First-principles data

[DFT-r2SCAN] YIn₂N₃ (yttrium indium nitride) (P3̄m1, trigonal): shear modulus (Hill average) = 96.71 GPa, Young's modulus (Hill average) = 245.4 GPa, elastic constant C11 = 334.6 GPa, elastic constant C12 = 110.9 GPa, elastic constant C13 = 92.42 GPa
[DFT-r2SCAN] NaAlGe (F-43m): Poisson's ratio (Hill average) = 0.208, longitudinal speed of sound in a polycrystal = 5.569 km/s, transverse speed of sound in a polycrystal = 3.381 km/s, elastic Debye temperature = 402.8 K
[DFT-r2SCAN] InGa2As3 (I-4m2) (remark: doubtful: it includes the strain energy of another functional's geometry): formation energy = -0.4 eV per atom
[PW91] ordered Ge₀.₂₅Si₀.₇₅O₂ (P4̄, tetragonal), ε = +3% along [100], all other strain components zero: calculated band gap = 5.5 eV
[DFT-PBEsol] ordered SnS₀.₅Te₀.₅ (Pm, monoclinic): shortest distance from S to its first shell of neighbours = 2.624 Å, longest distance from S to its first shell of neighbours = 2.732 Å
[revPBE+D3] Sb (Pm-3m) (remark: doubtful): density of states within about 0.2 eV of the Fermi level = 0.505 states/eV per atom
[DFT (LDA)] ordered Sc₀.₅Ga₀.₅N (P4/mmm, tetragonal): volume = 10 Å³ per atom
[DFT (LDA)] MnS (manganese sulfide) (Fm3̄m, cubic) (remark: not the ground state): volume = 15 Å³ per atom [experiment: volume 17.82 Å³/atom (diffraction)]
[DFT-PBE] PbGeSi₄ (P3m1, trigonal) (remark: doubtful): density of states within about 0.2 eV of the Fermi level = 0.123 states/eV per atom
[HSE06@PBE] GaB₃N₂P₂ (Pmm2, orthorhombic): calculated smallest direct gap = 1.369 eV
[DFT-PBE] LaTiFe₄Si₄ (lanthanum titanium iron silicide) (C2/m, monoclinic), uniaxial strain ε = +1.5% along [010]: longest distance from Si to its first shell of neighbours = 2.473 Å, mean transverse strain = -0.492 %
[PET-MAD-S 1.6 (machine-learned potential)] ZnB₄Sn (Pmmm, orthorhombic) (remark: doubtful: it relaxed to a cell whose proportions differ from the given one's by over 8%): lowest optical phonon at the zone centre (negative if imaginary) = -54.06 cm⁻¹